Calculated properties

optB88-vdW run on Ca₃Hf₃Sn₂C₂ (No. 115), point defect Ta_Hf (site 1 of 2), 8.33% Ta substitution finished: density of states within about 0.4 eV of the Fermi level = 0.464 states/eV per atom
DFT-PBEsol run on Al₇GaTe₂Se₂S₄, ultrathin sheet (remark: doubtful: it includes the strain energy of another functional's geometry) finished: energy of mixing from Al4TeSeS2 and Ga4TeSeS2 as such sheets = -9.771 meV/atom
DFT-PBEsol run on Si₃GeO₈ (No. 1) (remark: doubtful) finished: volume = 17.6 Å³/atom
DFT-PBE run on Hf₃TiSe₈, point defect Cl_Se (site 1 of 4) in a sheet, 1-in-24 replacement finished: work function = 5.11 eV
SevenNet-0 (machine-learned potential) run on Hf3ZrO8 (Pmm2), Cl substituting for O (site 6 of 6), 1 in 16 finished: substitution energy = 4.05 eV
DFT-PBE run on alpha-PbO2-type germanium oxide, (010) face, thickness t = 10.8 Å finished: ionization potential = 7.71 eV
DFT-r2SCAN run on NbMoCr₂Al₂C₂ (No. 156), neutral point defect V_Mo, 32 atoms per supercell (remark: doubtful: the average over energy may be far from the value at the Fermi level itself, and can even change the other way) finished: density of states within about 0.4 eV of the Fermi level = 0.533 states/eV per atom
SevenNet-0 (machine-learned potential) run on MnFePdNi (P4mm) finished: volume = 13.0 Å³/atom
DFT (LDA) run on PdNiGeSi (No. 11) (remark: doubtful: it includes the strain energy of another functional's geometry) finished: formation energy = -0.47 eV/atom
DFT-r2SCAN run on Mn₃Co₂IrGe₆ (No. 65) finished: magnetic moment = 0.51 μB/atom
PBE+D3 run on alpha-trisilicon tetranitride (No. 159), point defect S_N (site 4 of 4), 1-in-16 replacement (remark: doubtful: it includes the strain energy of another functional's geometry) finished: substitution energy = 4.55 eV
DFT-r2SCAN run on PtNiSi₂ (No. 31) finished: density of states within about 0.2 eV of the Fermi level = 0.270 states/eV per atom
SevenNet-0 (machine-learned potential) run on MnP-type platinum monosilicide, (001) face, thickness t = 5.9 Å finished: surface energy = 0.69 J/m2
DFT-HSE06 run on SnGeTe2 (P4/mmm), (110) surface, 15.3 Å film (remark: doubtful: the step to a band edge, which was taken from another method's bands, may not hold here) finished: ionization potential = 4.21 eV
DFT (LDA) run on SrAu₅ (No. 191), neutral point defect V_Sr, 54 atoms per supercell finished: density of states within about 0.4 eV of the Fermi level = 0.314 states/eV per atom
DFT-PBE run on indium gallium zinc oxide (No. 160), point defect F_O (next to 1 Ga and 3 Zn), 25% F substitution (remark: doubtful) finished: lattice constant c = 30.70 Å, change in volume per atom = 16.59 %
DFT-PBE run on manganese disulphide (No. 205), (001) face, thickness t = 8.3 Å finished: density of states within about 0.2 eV of the Fermi level = 0.531 states/eV per atom, spin polarisation near the Fermi level = -69.77 %, largest spin moment on one atom = 2.940 μB
DFT-r2SCAN run on LaB₂O₄Br (No. 2) finished: volume = 14.1 Å³/atom
PBE0 run on Pb2ZrTiO6 (Pmm2), neutral O vacancy (next to 1 Ti and 1 Zr), 30-atom cell (remark: doubtful) finished: theoretical widest gap near the Fermi level = 2.396 eV
DFT (LDA) run on Li3Al2 (R-3m), (0001) surface, 14.1 Å film (remark: doubtful: it includes the strain energy of another functional's geometry) finished: surface energy = 2.09 J/m2
DFT-PBEsol run on TiSiGe (No. 13), neutral point defect Ti_Si, 24 atoms per supercell finished: density of states within about 0.4 eV of the Fermi level = 0.480 states/eV per atom
SevenNet-l3i5 (machine-learned potential) run on IrCuAl₃ (No. 156) finished: formation energy = -0.63 eV/atom
DFT-PBEsol run on brannerite cadmium metavanadate, (010) face, thickness t = 7.1 Å finished: theoretical smallest direct gap = 2.347 eV
r2SCAN+D3(BJ) run on In₂Ga₂S₃Se (No. 156), point defect Br_S (site 3 of 3), 1-in-12 replacement (remark: doubtful) finished: net spin moment of the cell = 0.280 μB, largest spin moment on one atom = 0.014 μB
HSE06@PBE run on Li2O (Fm-3m), (110) surface, 8.2 Å film finished: ionization potential = 6.13 eV
AM05 run on B1 scandium(III) nitride, (110) face, thickness t = 9.5 Å finished: theoretical band gap = 0.31 eV [experiment: bulk ScN (rock salt, Fm-3m): band gap 1.2 eV (ARPES)]
DFT-HSE06 run on SrMg2N2 (P-3m1), (11-20) surface, 5.5 Å film finished: ionization potential = 3.76 eV
PBE+D3(BJ) run on 1T-HfSe2 (P-3m1), sheet, 3 layers finished: cleavage energy = 0.46 J/m2
MACE-MPA-0 (machine-learned potential) run on Zr2Ti2NbN5 (C2/m), (100) surface, 13.4 Å film finished: surface energy = 2.40 J/m2
DFT-PBE run on CdZnO2 (Pmn21), (010) surface, 12.2 Å film (remark: doubtful: it includes the strain energy of another functional's geometry) finished: surface energy = 1.93 J/m2
PET-OMat-S (machine-learned potential) run on beta-LiAsSe₂ finished: volume = 22.7 Å³/atom [experiment: volume 21.74 Å³/atom (100 K, diffraction)]
DFT-PBEsol run on Hf₃Zr₂N₅ (No. 166), neutral point defect Hᵢ, 30-atom supercell, referenced to the pure elements finished: formation energy = 1.24 eV